{"compound": "Ba2BN2H", "space_group": "R-3m", "method": "PET-MAD-S 1.6 (machine-learned potential)", "volume [Å³ per atom]": 21.7}
{"compound": "theta-aluminum(III) oxide", "method": "rigid-ion Morse (force field)", "volume [Å³ per atom]": 8.9, "observed": "volume = 9.37 Å³/atom (diffraction)"}
{"compound": "Cs₂KRuH₆", "space_group": "Fm3̄m, No. 225", "method": "DFT (r2SCAN)", "volume [Å³ per atom]": 17.7}
{"compound": "TiIrPtNi", "space_group": "Pmmm, No. 47", "method": "DFT (r2SCAN)", "volume [Å³ per atom]": 13.6}
{"compound": "Y6Mg2AlIn3", "space_group": "I4mm", "method": "r2SCAN+SOC", "volume [Å³ per atom]": 26.2}
{"compound": "Mg₄Zn₃CdIn₄", "space_group": "P4̄3m, No. 215", "method": "PET-OMat-S (machine-learned potential)", "volume [Å³ per atom]": 23.3}
{"compound": "GaAl₃AsSb₃", "space_group": "P3m1, No. 156", "system": "+1.2% [0001] uniaxial strain", "method": "PET-OMAD-S (machine-learned potential)", "volume [Å³ per atom]": 27.7}
{"compound": "BaSr₂Ca₂Mg", "space_group": "I4̄m2, No. 119", "method": "MACE-MPA-0 (machine-learned potential)", "volume [Å³ per atom]": 46.0}